{"formula": "Na6Tl3In", "sg": "P21/m", "xc": "r²SCAN", "cell volume per atom [Å3/atom]": 27.9}
{"formula": "orthorhombic CaZrO3", "sg": "Pnma", "experiment": "volume 12.87 Å³/atom (diffraction)", "xc": "r²SCAN", "cell volume per atom [Å3/atom]": 12.9}
{"formula": "Ba2SiSe4", "sg": "P21/m", "xc": "r²SCAN", "cell volume per atom [Å3/atom]": 30.9}
{"formula": "Y4PtIn", "sg": "F-43m", "xc": "r²SCAN", "cell volume per atom [Å3/atom]": 27.2}